Calculated properties

[DFT-r2SCAN] Hg2SiTe4 (No. 121): volume = 34.7 Å³/atom
[DFT (LDA)] Y4Au3Al (Pmm2): density of states within about 0.4 eV of the Fermi level = 0.875 states/eV per atom
[DFT-r2SCAN] AlFeMn2 (No. 216), neutral Mn-on-Fe antisite (Mn_{Fe}), 32-atom cell (remark: doubtful: a reported test of magnetic order or of stability may not show what is said of it): net spin moment of the cell = 74.38 μB, largest spin moment on one atom = 3.610 μB
[DFT-PBEsol] La4As3N (No. 221): shear modulus (Hill average) = 45.75 GPa, Young's modulus (Hill average) = 114.7 GPa, highest zone-centre vibration of the computed cell = 183.0 cm⁻¹, Poisson's ratio (Hill average) = 0.254, longitudinal speed of sound in a polycrystal = 4.698 km/s, transverse speed of sound in a polycrystal = 2.700 km/s
[MS0] PdTa2 (001) surface (No. 69), 12.8 Å film: work function = 4.91 eV
[SOGGA] pseudobrookite TiSc2O5 (001) surface, 10.0 Å film: electron affinity = 3.87 eV
[r2SCAN+rVV10] Ge2MgSb7Te14 (No. 156), middle pair: calculated gap between filled and empty levels = 0.000 eV
[DFT-r2SCAN] TiSiC2 (R3m) (remark: doubtful): hole mass (harmonic mean over directions) = 0.767 m_e
[r2SCAN+SOC] Hf4MgS8 (No. 12), neutral Hf vacancy defect (Vac_{Hf}) (site 2 of 2), 26-atom cell: density of states within about 0.4 eV of the Fermi level = 0.009 states/eV per atom
[DFT-r2SCAN] moncheite (platinum ditelluride), Te-site Sn (Sn_{Te}), 1 in 18: substitution energy = -0.15 eV
[TM] Nb3B2 (No. 127), B-site S (S_{B}), 1 in 12: density of states within about 0.4 eV of the Fermi level = 0.306 states/eV per atom
[HISS] SnMg2SiP4 (No. 82), Sn-site Ge (Ge_{Sn}), 1 in 8: calculated widest gap near the Fermi level = 2.553 eV, calculated gap between filled and empty levels = 2.553 eV
[vdW-DF2] Mo2VCsO8 (No. 147), Mo-site Nb (Nb_{Mo}), 1 in 6 (remark: doubtful: it includes the strain energy of another functional's geometry): substitution energy = -1.84 eV
[DFT-HSE06] double perovskite lanthanum zinc titanate, La-site Hf (Hf_{La}), 1 in 8: calculated widest gap near the Fermi level = 2.907 eV, calculated gap between filled and empty levels = 1.786 eV, net spin moment of the cell = 1 μB, largest spin moment on one atom = 0.702 μB; vs experiment: undoped La2ZnTiO6 (P21/c): band gap 3.9 eV (powder, diffuse reflectance)
[DFT-PBEsol] Pt2CoFe2Mn (110) surface (No. 99), 7.4 Å film: net moment = 1.45 μB/atom
[TPSS] zinc diarsenide (ZnAs2) (No. 98), neutral Zn-on-As antisite (Zn_{As}), 24-atom cell, Zn-rich (remark: doubtful: it includes the strain energy of another functional's geometry): defect formation energy = 1.68 eV
[PET-MAD-S 1.6 (machine-learned potential)] Mo4WTa3 (No. 123), neutral Ta vacancy defect (Vac_{Ta}) (site 1 of 2), 32-atom cell, from the pure elements: defect formation energy = 5.27 eV
[DFT-r2SCAN] ZnRu5Hf4 (No. 123), neutral Ru-on-Zn antisite (Ru_{Zn}), 40-atom cell, from the pure elements (remark: doubtful): defect formation energy = 1.40 eV
[DFT-r2SCAN] NbHfN2 (No. 57), neutral Hf-on-Nb antisite (Hf_{Nb}), 32-atom cell: mean outward shift of the defect site's first shell of neighbours = 0.014 Å, largest shift of a host atom = 0.032 Å
[DFT (LDA)] AlGa5P5As (No. 156): calculated widest gap near the Fermi level = 1.038 eV, calculated gap between filled and empty levels = 1.038 eV
[DFT-r2SCAN] Co3Pt2Pd2Ni (P-4m2), Cu substituting for Co (site 3 of 3), 1 in 12: substitution energy = -0.09 eV
[DFT-PBEsol] CuScSrTe3 (010) surface (No. 11), 8.4 Å film: surface energy = 0.56 J/m2
[DFT-r2SCAN] Ge2Si3C3 (No. 6), C-site N (N_{C}) (site 1 of 3), 1 in 12: substitution energy = 0.44 eV
[DFT-PBEsol] wurtzstannite copper zinc silicon selenide, Si-site As (As_{Si}), 1 in 4 (remark: doubtful): substitution energy = 1.65 eV